compound	symmetry	system	measured	method	remark	result
CdSnGe2O7	C2	-	-	DFT-r2SCAN	-	V/N 13.0 Å^3/atom
rhombohedral PbGePAs	R3m	-	-	DFT-r2SCAN	-	D(E) averaged from about 0.2 eV below to about 0.2 eV above E_F 0.327 states/eV per atom; avg. Fermi velocity v_F 9.169 10⁵ m/s
cubic silica (SiO2)	Fd-3m	+1% biaxial strain parallel to (111), zero out-of-plane strain	unstrained SiO2 (P42/mnm): optical gap 8.75 eV (single crystal, 290 K, optical absorption threshold)	PBE0@PBE	-	theoretical minimum direct band gap 7.875 eV
rhombohedral Hf4TiCN4	R3m	under biaxial strain of -3% in the (0001) plane	-	DFT-PBEsol	-	D(E) averaged from about 0.2 eV below to about 0.2 eV above E_F 0.291 states/eV per atom; E(ε) − E(0) 33.83 meV atom⁻¹; average of the two in-plane principal stresses (tension taken as positive) -16.76 GPa
cubic In3GaP4	P-43m	under uniaxial strain of -3% in the [110] direction, other dimensions fixed	In0.75Ga0.25P (P63mc): band gap 1.6 eV (nanostructure, 10 K, photoluminescence assigned to band-to-band emission)	PBE0@PBE	-	theoretical minimum direct band gap 1.977 eV
tetragonal Pb4ZnSe5	I4/mmm	-	-	PET-OMat-S (machine-learned potential)	without LO-TO splitting	highest optical phonon frequency at Γ 203 cm⁻¹
rock-salt indium nitride	Fm-3m	cell parameters taken from HfN	unstrained InN (Fm-3m): bulk modulus 170 GPa	MACE-MPA-0 (machine-learned potential)	-	incompressibility 305 GPa
orthorhombic magnesium fluoride (MgF2)	Pnma	-	MgF2 (P42/mnm): band gap 12.0 eV	MS2	-	theoretical bandgap 6.44 eV
hexagonal WHfS2Te2	P-6m2	cell parameters taken from WReS2Te2	-	PBE+D3(BJ)	-	D(E) averaged from about 0.2 eV below to about 0.2 eV above E_F 0.453 states/eV per atom
cubic Mg3CTe	Pm-3m	+2.4% biaxial strain parallel to (001), zero out-of-plane strain	-	DFT-PBEsol	-	E(ε) − E(0) 10.31 meV atom⁻¹; average of the two in-plane principal stresses (tension taken as positive) 3.681 GPa
α-calcium fluoride	-	-	-	DFT-PBE	-	hole conductivity effective mass (directional harmonic mean) 2.026 m_e
tetragonal Hf2ZrGeO8	I-42m	-	-	DFT-PBEsol	-	V/N 10.7 Å^3/atom